compound, symmetry, case, functional, remark, result, measured
(111)-oriented Ag3Ni surface, Pm-3m, 6.8 Å film, WC, doubtful: it includes the strain energy of another functional's geometry, surface energy 1.17 J/m2, -
NTiW, P3m1, "tantalum dopant on a tungsten site, 1 in 9", PBE, -, density of states within about 0.4 eV of the Fermi level 0.433 states/eV per atom, -
ordered Ge2.5Si0.5N4, I-4, "bismuth dopant on a germanium site (site 2 of 2), 20% Bi", PBE, doubtful, net spin moment of the cell 0.108 μB; largest spin moment on one atom 0.016 μB, -
NiPS4, C2/m, "sheet, 1 layer", r²SCAN+rVV10, -, net magnetic moment 0.17 μB/atom, -
ordered Si2.5Ge0.5N4, Pm, "neutral nitrogen-site vacancy (site 2 of 8), 28-atom cell", PBE, -, net spin moment of the cell 1 μB; largest spin moment on one atom 0.630 μB, -
NiFe, P-6m2, -, PBEsol, -, density of states within about 0.2 eV of the Fermi level 0.931 states/eV per atom; mean Fermi velocity 3.171 10⁵ m/s; spin polarisation near the Fermi level -43.01 %; largest spin moment on one atom 2.366 μB, "Fe0.5Ni0.5 (alloy, Fm-3m): ordered moment = 2.54 μB (single crystal, for Fe, 300 K, disordered, neutron scattering)"
(11-20)-oriented Pb2SSe2Sn surface, P3m1, 8.6 Å film, HSE06, -, calculated smallest direct gap 1.720 eV, -
(11-20)-oriented TiW2 surface, P-3m1, 4.4 Å film, PBEsol, -, work function 4.63 eV, -
(0001)-oriented Pt2Si3 surface, P63/mmc, 12.0 Å film, PBE, -, work function 4.36 eV, -
Mg2CdZnO4, Cm, "(010) surface, 5.1 Å film", r²SCAN, -, calculated smallest direct gap 2.201 eV, -
(010)-oriented Al3Ga2NP4 surface, Cm, 3.7 Å film, HSE06@PBE, -, calculated smallest direct gap 3.133 eV, -
(001)-oriented rocksalt lutetium bismuthide surface, -, 6.2 Å film, revPBE, -, work function 3.85 eV, -
ordered W0.5Mo0.5O3, Pmn21, -, r²SCAN+rVV10, -, hole mass (harmonic mean over directions) 1.749 m_e, -
CSi3, P3m1, "neutral silicon-site vacancy (site 8 of 9), 36-atom cell", rSCAN, -, density of states within about 0.4 eV of the Fermi level 0.140 states/eV per atom, -
(11-20)-oriented MoN2Ta surface, P3m1, 9.2 Å film, PBEsol, -, density of states within about 0.2 eV of the Fermi level 0.383 states/eV per atom, -
(110)-oriented rocksalt lead selenide surface, -, 19.8 Å film, LDA, -, electron affinity 4.59 eV, PbSe (Fm-3m): electron affinity = 4.2 eV
NbO4Ti, P-421m, -, SevenNet-l3i5 (machine-learned potential), -, shear modulus (Hill average) 78.38 GPa; Young's modulus (Hill average) 208.2 GPa; elastic constant C11 247.5 GPa; elastic constant C12 180.4 GPa; elastic constant C13 152.3 GPa; elastic constant C33 361.1 GPa, -
GaAl4As5, Imm2, -, PBE, -, hole mass (harmonic mean over directions) 0.213 m_e, -
(001)-oriented AuHf2 surface, I4/mmm, 5.8 Å film, PBEsol, -, density of states within about 0.2 eV of the Fermi level 1.992 states/eV per atom, -
KInS2, R-3m, "(11-20) surface, 5.9 Å film", PBEsol, -, ionization energy 4.44 eV, -
ordered PbHf0.2Ti0.8O3, Cm, "neutral titanium antisite on the lead site (site 2 of 5), 25-atom cell", HSE03, "doubtful: the moment doesn't fit the electron count, so bands are partly filled on this k-mesh", calculated widest gap near the Fermi level 1.228 eV; calculated gap between filled and empty levels 0.000 eV; net spin moment of the cell 1 μB; largest spin moment on one atom 1.021 μB, -
wurtzite aluminum nitride, P63mc, "zinc dopant on an aluminum site, 1 in 24", PBEsol, -, lattice constant a 3.126 Å; lattice constant c 4.974 Å; mean distance from the doped site to its 4 nearest neighbours 2.005 Å; change in volume per atom 0.598 %, -
AlN6Sc2Y3, P2/m, "neutral yttrium-site vacancy (site 1 of 2), 24-atom cell", HSE06, -, calculated widest gap near the Fermi level 0.788 eV; calculated gap between filled and empty levels 0.000 eV; net spin moment of the cell 3 μB; largest spin moment on one atom 0.365 μB, -
titanium dioxide-II, -, -, PBEsol, -, calculated band gap 2.65 eV, "TiO2 (Pbcn): optical gap = 3.18 eV (nanostructure, roughly, taken as an indirect gap, at an unstated temperature, by EELS and diffuse reflectance, on a nanocrystalline powder)"
(100)-oriented As2GaIn2Sb surface, Imm2, 4.3 Å film, r²SCAN, -, electron affinity 3.57 eV, -
4H-silicon carbide, -, -, HSE06, -, calculated widest gap near the Fermi level 3.175 eV; calculated gap between filled and empty levels 3.175 eV, "band gap = 3.1 eV (4H, 298 K)"
HfZrC2, P4/mmm, "neutral C vacancy (next to 4 Hf and 2 Zr), 32-atom cell", PBE, -, mean outward shift of the defect site's first shell of neighbours 0.082 Å; largest shift of a host atom 0.089 Å, -
TiSnS2Se2, -, sheet, PBEsol, -, density of states within about 0.4 eV of the Fermi level 0.259 states/eV per atom, -
(100)-oriented tetragonal hafnium oxide surface, -, 3.6 Å film, revPBE, -, electron affinity 2.14 eV, HfO2 (phase not stated): electron affinity = 2.7 eV
Hf2ZrTi2N5, Imm2, "(010) surface, 4.4 Å film", PBEsol, -, mean distance to the nearest neighbour 2.135 Å; distance between the film's outermost nuclei 2.453 Å; shortest distance between two atoms 2.094 Å, -
ordered GaAs0.5Sb0.5, -, "(11-20) film, about 8 Å thick ({110} on the underlying cubic axes), with N for the outermost As", HSEsol, -, calculated band gap 0.65 eV, -
CdZnTe2, P3m1, "(11-20) surface, 9.0 Å film", HSE06@PBE, -, calculated smallest direct gap 2.437 eV, -